First-principles data

[PET-OMAD-S (machine-learned potential)] ZnS [P63mc], -0.5% uniaxial strain along [1-100]: volume per atom = 19.2 Å^3/atom; vs measured: unstrained ZnS (16-layer polytype, P63mc): volume 19.78 Å³/atom (diffraction)
[DFT (PBEsol)] ordered In₀.₅Ga₀.₂₅Al₀.₂₅P [#115] (remark: doubtful): direction-averaged optical dielectric constant = 10.40, long-wavelength index of refraction (isotropic average) = 3.225
[r²SCAN+D3(BJ)-ATM] ordered Rh₅Zn₀.₅Cd₀.₅ [#139]: density of states N(E) averaged over approximately EF ± 0.4 eV = 1.185 states/eV per atom
[MACE-MPA-0 (machine-learned potential)] NiSn [#194] (remark: without LO-TO splitting): maximum zone-center phonon frequency (no LO-TO splitting) = 233 1/cm
[AM05] GeTe₂ [#164] (remark: doubtful): average vF = 9.752 10⁵ m/s
[B3LYP] BiO₈Sb₃ [#5], +2% isotropic strain within the (001) plane: computed direct gap Eg,dir = 4.115 eV
[SG4] BaIrRhSn₂ [#119] (remark: without LO-TO splitting): maximum zone-center phonon frequency (no LO-TO splitting) = 219 1/cm
[vdW-DF2] ordered InP₀.₅As₀.₂₅Sb₀.₂₅ [#156]: lowest ω_opt(Γ) (< 0 if imaginary) = 29.96 1/cm
[DFT (PBEsol)] YScZn2 [P4/mmm]: bulk modulus = 74 GPa
[DFT (PBEsol)] ordered In₀.₂₅Ga₀.₇₅P₀.₇₅Sb₀.₂₅ [#160] (remark: without LO-TO splitting): maximum zone-center phonon frequency (no LO-TO splitting) = 345 1/cm
[DD-r²SCANH] Ba₄H₄SeTe [#65]: computed bandgap = 3.32 eV
[vdW-DF] AsB₃PSb [#44]: lowest ω_opt(Γ) (< 0 if imaginary) = 139.8 1/cm
[r2SCAN meta-GGA] ordered InP₀.₆As₀.₂Sb₀.₂ [#8], +2.25% biaxial strain in (001), no Poisson relaxation (remark: doubtful: the gap is so narrow that the bands may be crossed or inverted): computed bandgap = 0.11 eV
[PBE0] ordered Na₀.₅Li₀.₅AuF₄ [#12], +1.2% isotropic strain within the (001) plane: computed bandgap = 5.34 eV
[HSE06 hybrid DFT] LaCu2BiO2Se2 [P4mm], +1% biaxial strain in the (100) plane: lowest ω_opt(Γ) (< 0 if imaginary) = 30.13 1/cm
[DFT (PBEsol)] Cu2CdPbS4 [I-42m], on the lattice of Cu2CdGeS4 (remark: without LO-TO splitting): maximum zone-center phonon frequency (no LO-TO splitting) = 353 1/cm
[r2SCAN meta-GGA] As₂BeP₂Sn₂Zn [#1]: directionally averaged hole effective mass (harmonic mean) = 0.204 m_0
[DFT (PBEsol)] Cu₃Rh₂ [#139]: volume per atom = 12.4 Å^3/atom
[PET-OMat-S (machine-learned potential)] Pd₂Y₃Zn [#123]: E_f = -0.72 eV/atom
[WC] Na5BiF8 [C2/m]: volume per atom = 16.2 Å^3/atom
[PET-OMat-S (machine-learned potential)] Al₂As₅B₂In [#160]: volume per atom = 20.7 Å^3/atom
[RPA@r²SCAN] fluorite-type H₂Mg: total energy with respect to the rutile-type structure = 131.8 meV atom⁻¹
[MEAM (force field)] rock-salt TiC [Fm-3m], +2% uniaxial strain along [111], other dimensions held: lowest ω_opt(Γ) (< 0 if imaginary) = 692.4 1/cm
[DFT-LDA] AlLa₂Si [#38]: density of states N(E) averaged over approximately EF ± 0.2 eV = 0.951 states/eV per atom, average vF = 2.575 10⁵ m/s
[AM05] WMoRuNi [Pmmm]: density of states N(E) averaged over approximately EF ± 0.2 eV = 0.584 states/eV per atom, average vF = 4.995 10⁵ m/s, free-carrier plasma energy averaged over all directions = 6.137 eV, directionally averaged resistivity–mean free path product = 7.901 10⁻¹⁶ Ω m²
[HISS] C₄MoTa₂V [#25]: density of states N(E) averaged over approximately EF ± 0.2 eV = 0.437 states/eV per atom
[HISS] beta-CuPd, -1.5% isotropic strain within the (111) plane: lowest ω_opt(Γ) (< 0 if imaginary) = 203.6 1/cm
[r2SCAN meta-GGA] Nb₂NiRuSn₂ [#122] (remark: without LO-TO splitting): maximum zone-center phonon frequency (no LO-TO splitting) = 248 1/cm
[HSE06 hybrid DFT] Ge₄SSe₂Sn₂Te₃ [#8] (remark: doubtful: the cell and its end members may not have kept one structure): energy relative to the composition-weighted average of SnGe₂SeTe₂ and SnGe₂SeS₂ in their P3m1 forms = 14.65 meV atom⁻¹
[DFT (PBEsol)] ordered In₀.₆Ga₀.₄N [#160] (remark: without LO-TO splitting): maximum zone-center phonon frequency (no LO-TO splitting) = 682 1/cm
[DFT (PBEsol)] CuHfPdSn₂ [#119]: volume per atom = 18.9 Å^3/atom
[r2SCAN meta-GGA] CaMn₂P₂ [#164], -0.75% [0001] uniaxial strain: density of states N(E) averaged over approximately EF ± 0.2 eV = 0.616 states/eV per atom, spin polarization near EF = -17.66 %, largest single-site spin moment (m_max) = 2.962 μ_B, strain energy Es = 0.408 meV atom⁻¹, axial stress under uniaxial loading (tensile positive) = -0.894 GPa; vs measured: unstrained CaMn2P2 (P-3m1): ordered moment 4.2 μB (single crystal, for Mn, 6 K, single-crystal neutron diffraction)